Q: What does HSE06 hybrid DFT give for a neutral vacancy on the Na sublattice (site 2 of 2) in Na2LiScCl6 [#146] (40-atom host supercell) (remark: doubtful: the k-mesh, or the interpolation on it, may be too coarse)?
A: The calculated widest band gap in the vicinity of the Fermi level is 5.293 eV.

Q: What does DFT (PBEsol) give for a substitutional Sb impurity at the Ge site in Na2In2GeSe6 [#9] (substituted fraction x = 1/4)?
A: The unit-cell edge length a is 12.78 Å, the unit-cell edge length b is 8.167 Å, the c is 12.83 Å, the average of the 4 shortest interatomic distances from the doping site is 2.606 Å and the relative change in volume per atom is 0.795 %.

Task: estimate the r2SCAN meta-GGA result for a substitutional Li impurity at the Si site (next to 4 Si and 4 Zr) in ZrSi2 [#15] (substituted fraction x = 1/20).
Answer: unit-cell edge length a 3.713 Å, unit-cell edge length b 14.75 Å, c 3.676 Å, average of the 8 shortest interatomic distances from the doping site 2.759 Å and relative change in volume per atom 0.151 %

Task: estimate the r2SCAN+D3(BJ) result for a neutral Al interstitial in Al2Se5 [C2/m] (35-atom cell).
Answer: largest displacement of a host atom 1.479 Å

Task: estimate the DFT-LDA result for a substitutional Ca impurity at the Mo site in MoAs2 [#12] (substituted fraction x = 1/12) (remark: doubtful: it includes the strain energy of another functional's geometry).
Answer: substitution energy E_sub 0.50 eV

Q: What does r2SCAN meta-GGA give for a film with its surfaces parallel to the (001) planes of Zr3NbBi (slab thickness of about 11 Å, indexed in the ordered cell, Bi atoms nearest the surface replaced with Sn)?
A: The vacuum work function is 4.27 eV.

Task: estimate the HSE06+D3(BJ) result for ordered NbTe0.5Se0.5S [#6] (remark: doubtful: it includes the strain energy of another functional's geometry).
Answer: formation energy -0.94 eV per atom

Q: What does r2SCAN meta-GGA give for a substitutional Sn impurity at the Ta site in M'-YTaO4 [#13] (substituted fraction x = 1/4)?
A: The substitution energy E_sub is 7.32 eV.

Q: What does DFT (PBEsol) give for melilite-type Ca2CoSi2O7?
A: The calculated occupied-unoccupied gap is 0.924 eV.

Task: estimate the DFT (PBEsol) result for a substitutional Cu impurity at the Ir site (next to 11 Ir and 1 W) in WIr8 [#139] (substituted fraction x = 1/24).
Answer: N(E) within ~0.4 eV of E_F 0.814 states/eV per atom

Task: estimate the SevenNet-0+D3(BJ) (machine-learned potential) result for K2SrZn2SeS3 [#8].
Answer: cell volume per atom 25.2 Å³ per atom

Task: estimate the HSE12s result for a sheet of Sn2PtS6 [C2/m] (1 layer).
Answer: E_vac − E_VBM 7.10 eV

Task: estimate the r2SCAN meta-GGA result for a substitutional Fe impurity at the Si site in Ag2HgSiS3Se [#8] (substituted fraction x = 1/4).
Answer: unit-cell edge length a 8.051 Å, unit-cell edge length b 7.916 Å, c 7.066 Å, average of the 4 shortest interatomic distances from the doping site 2.273 Å and relative change in volume per atom 0.404 %

Q: What does r2SCAN meta-GGA give for a neutral vacancy on the Zr sublattice (site 3 of 4) in Zr7CN6 [#12] (42-atom host supercell)?
A: The N(E) within ~0.4 eV of E_F is 0.271 states/eV per atom.

Task: estimate the DFT (PBEsol) result for B-V2O5.
Answer: cell volume per atom 10.1 Å³ per atom
Measurements on V2O5 (Pmmn) find a volume of 12.65 Å³/atom (diffraction).

Task: estimate the MS-PBEl result for a neutral O interstitial in NaBaNb2O6 [Cmmm] (30-atom cell, from the pure elements) (remark: doubtful: it includes the strain energy of another functional's geometry).
Answer: ΔE_f -0.86 eV

Task: estimate the PET-MAD-S 1.6+D3(BJ) (machine-learned potential) result for a substitutional Rb impurity at the K site (site 1 of 2) in K2PbZrSe4 [#10] (substituted fraction x = 1/8).
Answer: substitution energy E_sub -0.02 eV

Task: estimate the DFT (PBEsol) result for a neutral vacancy on the Sc sublattice (site 1 of 2) in ordered YSc1.5Ga0.5N3 [#12] (36-atom supercell, elemental reference states) (remark: doubtful: it relaxed to a cell whose proportions differ from the given one's by over 8%).
Answer: ΔE_f 8.14 eV

Task: estimate the DFT (PBEsol) result for Ta4W3 [#69] (remark: doubtful: it relaxed to a cell whose proportions differ from the given one's by over 8%).
Answer: N(E) within ~0.4 eV of E_F 0.794 states/eV per atom

Task: estimate the PET-OMat-S (machine-learned potential) result for Ag2HgGeS3Se [#8].
Answer: bulk modulus B 49 GPa

Task: estimate the PBEsol+D3(BJ) result for a 2D form of AuI [#12] (1 monolayer).
Answer: E_vac − E_VBM 4.63 eV

Q: What does r2SCAN meta-GGA give for a substitutional P impurity at the S site (site 3 of 3) in Pt2S3 [#12] (substituted fraction x = 1/18) (remark: doubtful: it includes the strain energy of another functional's geometry)?
A: The substitution energy E_sub is 0.08 eV.

Q: What does HSE06 hybrid DFT give for the FeAs4(110) surface [#12] (10.5 Å thick film)?
A: The calculated E_gap is 0.51 eV.

Task: estimate the DFT-LDA result for Ta3NbIr5 [#44] (remark: doubtful: it includes the strain energy of another functional's geometry).
Answer: formation energy referenced to the I4/mmm phases of Ta4Ir5 and Nb4Ir5 0.538 meV atom⁻¹

Q: What does PET-MAD-S 1.6 (machine-learned potential) give for La2AlSi [P21/m]?
A: The Voigt–Reuss–Hill shear modulus is 13.36 GPa, the aggregate Young's modulus Y (VRH) is 36.80 GPa, the ν_H is 0.377, the polycrystalline P-wave velocity is 3.674 km s⁻¹, the polycrystalline transverse sound velocity is 1.630 km s⁻¹ and the Debye temperature from elastic constants is 181.5 K.

Q: What does HSE06 hybrid DFT give for a neutral Eu vacancy in EuMoO4Cl [C2/m] (28-atom cell) (remark: doubtful)?
A: The calculated widest band gap in the vicinity of the Fermi level is 2.492 eV.

Task: estimate the PET-OMat-S (machine-learned potential) result for LaZn2Ga2 [#69].
Answer: cell volume per atom 20.1 Å³ per atom

Task: estimate the HSE06 hybrid DFT result for ordered W0.5Mo0.5STe [#6].
Answer: calculated E_gap 1.03 eV

Task: estimate the DFT (PBEsol) result for Zn5SeTe4 [I-4m2].
Answer: harmonic average of the effective mass of holes over crystal directions 0.193 mₑ, Voigt–Reuss–Hill shear modulus 24.80 GPa, aggregate Young's modulus Y (VRH) 64.32 GPa, elastic stiffness coefficient c11 92.18 GPa and elastic stiffness coefficient c12 24.86 GPa

Task: estimate the DFT-LDA result for a 2D form of PbCN2 [#62] (1 monolayer).
Answer: E_vac − E_VBM 4.51 eV

Q: What does r2SCAN meta-GGA give for a substitutional Ni impurity at the Al site in C11b Cr2Al (doped with 11.1% nickel)?
A: The unit-cell edge length a is 2.926 Å, the c is 8.574 Å, the average of the 14 shortest interatomic distances from the doping site is 2.692 Å and the relative change in volume per atom is -0.932 %.

Task: estimate the BEEF-vdW result for a neutral Ti-on-Mn antisite defect in Ti2MnTe6 [#164] (36-atom host supercell).
Answer: N(E) within ~0.4 eV of E_F 0.571 states/eV per atom, near-E_F spin polarization 8.94 %, net spin magnetic moment per cell 9.204 μB and maximum atom-resolved spin moment 3.197 μB